Compound; Symmetry; Method; Result; expt.
tetragonal tungsten monoboride; -; DFT-r2SCAN; "isotropic Young's modulus 551 GPa; isotropic Poisson's ratio 0.248; elastic constant C11 599 GPa; elastic constant C12 244 GPa; elastic constant C13 242 GPa; elastic constant C33 622 GPa"; WB (β, orthorhombic Bf CrB-type, Cmcm): Young's modulus 608 GPa
EuTiO3; Pm-3m; DFT-r2SCAN; "isotropic Young's modulus 285 GPa; elastic constant C11 363 GPa; elastic constant C33 363 GPa; elastic constant C44 106 GPa; elastic constant C66 106 GPa"; Young's modulus 280 GPa (from the resonant ultrasound elastic moduli of Li et al.), C11 307.2 GPa (cubic perovskite, single crystal, 288 K, resonant ultrasound spectroscopy), C44 116.3 GPa (cubic perovskite, single crystal, 288 K, resonant ultrasound spectroscopy)